First-principles data

Crystal & Symmetry & System & Method & Calculated E$_g$^dir [eV] & observed \\
\hline
Ta2O5 & Pmm2 & +3.6% biaxial strain in the (001) plane & LDA & 2.219 & unstrained Ta2O5 (Amm2): band gap = 4.0 eV (powder, diffuse reflectance) \\
AlSbO$_4$ & P3$_2$21, #154 & - & HSE06 & 4.492 & - \\
thortveitite-type Cd$_2$As$_2$O$_7$ & - & +1.5% biaxial strain in the (001) plane, other dimensions held & PBE & 1.713 & - \\
KLiNb2O6 & C2 & +2.4% biaxial strain in the (001) plane, other dimensions held & HSE06@PBE & 5.396 & - \\
GaInCu$_2$S$_4$ & I$\bar{4}$, #82 & - & PBEsol0 & 2.117 & - \\
litharge (PbO) & - & +1.5% biaxial strain in the (001) plane & vdW-DF-cx & 2.134 & unstrained PbO (P4/nmm): smallest direct gap = 2.84 eV (300 K, optical absorption) \\
Ba2YBiO6 & Fm-3m & on the lattice of Ba2YNbO6 & HSE06@PBE & 4.565 & - \\
AlIn$_3$As$_2$P$_2$ & Amm2, #38 & - & r2SCANh & 1.327 & - \\
ordered ZnS$_{0.5}$Se$_{0.5}$ & P3m1, #156 & - & PBEsol & 1.438 & - \\
TiCs$_4$GeCl$_{12}$ & R$\bar{3}$m, #166 & at 2 GPa & HSE03 & 3.301 & - \\
Zr$_2$PbSrO$_6$ & Pmm2, #25 & +1.6% biaxial strain in the (010) plane, other dimensions held & LDA & 3.237 & - \\
aluminium trichloride & - & atomically thin sheet, under an in-plane biaxial strain of -1% & GLLB-SC & 9.164 & - \\
LaSO & Cmce, #64 & -2.25% biaxial strain in the (001) plane, other dimensions held & HSE06@PBE & 3.181 & - \\
In2AlN3 & Cmc21 & +2.25% biaxial strain in the (100) plane & HSE06@PBE & 1.422 & - \\
Al$_7$N$_2$P$_3$As$_2$ & Cm, #8 & at 3 GPa & HSE06@PBE & 1.638 & - \\
α-cristobalite SiO2 & P41212 & - & r2SCANh & 7.149 & SiO2 (P42/mnm): optical gap = 8.75 eV (single crystal, 290 K, optical absorption threshold) \\